Calculated properties

YZn₃P₃ (P6₃/mmc, #194)
functional: HSE06
computed lowest direct bandgap: 2.020 eV

Sr₃TaVO₈ (R3m, #160)
functional: HISS
computed energy band gap: 6.37 eV

CuAu-ordered copper aluminum disulfide
functional: LDA
volume: 17.5 Å3/atom
experiment: CuAlS2 (I-42d): volume 18.38 Å³/atom (diffraction)

MgSe (magnesium selenide) (P4/nmm, #129)
functional: HSE06+D3
volume: 23.6 Å3/atom

CaAg₂SiS₄ (I-42m, #121)
functional: PBEsol
E_f: -0.82 eV/atom

TiRuSi (P-62m, #189)
functional: PBEsol
E_f: -0.88 eV/atom

CoNiB₂ (Amm2, #38), pressure: 4 GPa
functional: r2SCAN
intrinsic resistivity at 300 K: 14.2 micro-ohm cm

Sr₅CaAg₄Hg₂ (C2/m, #12)
functional: PBEsol
compression modulus: 34 GPa